DFT results

| compound | symmetry | case | functional | remark | theoretical band gap [eV] | expt. |
|---|---|---|---|---|---|---|
| cubic VMnFeMg | P-43m, cubic | - | r²SCAN | doubtful | 0.00 | - |
| monoclinic TlSeS | P2_1/c, monoclinic | under 3 GPa pressure | HSE12s | - | 0.80 | - |
| tetragonal Pd6SbTe2 | I4mm, tetragonal | under 5 GPa pressure | HSE | - | 0.00 | - |
| rhombohedral PbAs2S4 | R-3m, rhombohedral | - | HSE | - | 1.38 | - |
| zircon-type lutetium orthovanadate | - | -0.5% [110] uniaxial strain | DD-PBE0 | - | 4.93 | unstrained LuVO4 (I41/amd): band gap = 3.8 eV (single crystal) |
| tetragonal LaRu2SiP | I4mm, tetragonal | - | HSE | - | 0.00 | - |
| PtSeO4 | Cmcm | at 7.5 GPa | HSE | - | 1.93 | - |
| monoclinic ordered BaGeAs0.5P1.5 | C2, monoclinic | -1.6% [001] uniaxial strain | HSE | - | 1.08 | - |
| monoclinic Ag2ZnSiO4 | Pc, monoclinic | (001) plane strained biaxially by -0.8% | HSE | - | 2.23 | - |
| orthorhombic Li2SiTe3 | Imm2, orthorhombic | same cell size and shape as Li2GeTe3 | vdW-DF-C09 | - | 0.15 | - |
| hexagonal MnCoGe | P6_3/mmc, hexagonal | -2.25% [11-20] uniaxial strain | HSE | - | 0.00 | - |
| NiPtTe10 | C2/m | +1% biaxial strain in the (001) plane | HISS | - | 0.00 | - |
| LaGeBi2 | P4/mmm | - | MS-PBEl | - | 0.00 | - |
| β-gallium(II) selenide | - | -0.5% [0001] uniaxial strain | HSE06+D3 | - | 1.91 | unstrained GaSe (P63/mmc): band gap = 1.98 eV (295 K, optical absorption) |
| rhombohedral disodium chromate (Na2CrO4) | R-3, rhombohedral | (0001) plane strained biaxially by +0.5% | HSE | - | 4.41 | - |
| monoclinic ordered Cd0.125Hg0.375Mg0.5S0.25Se0.75 | Cm, monoclinic | +1% [010] uniaxial strain | GGA-PBEsol | - | 0.25 | - |
| C16H22Br6F2As2Sn | P-1 | - | r²SCAN+D3(BJ) | - | 2.33 | - |
| rhombohedral NiAg2Cu4 | R3m, rhombohedral | under 10 GPa pressure | GGA-PBEsol | - | 0.00 | - |
| orthorhombic CdAlBr5 | Immm, orthorhombic | - | HSE12 | - | 1.65 | - |
| Rb3SbSeTe3 | R3m | - | HSE | - | 1.69 | - |
| trigonal In2Sb4N3P3 | P3m1, trigonal | same cell size and shape as Ga2Sb4N3P3 | TASK | - | 0.00 | - |
| monoclinic P4Se2S3 | C2/c, monoclinic | - | PBEsol+D3 | - | 0.39 | - |
| monoclinic Cu4ScInAl2S4Se4 | C2, monoclinic | (100) plane strained biaxially by -2% | r²SCAN | - | 1.28 | - |
| trigonal FeCu3C6N6 | P-31m, trigonal | - | HSE | doubtful: the run may have ended in a false, metastable or unconverged electronic or spin state | 0.00 | - |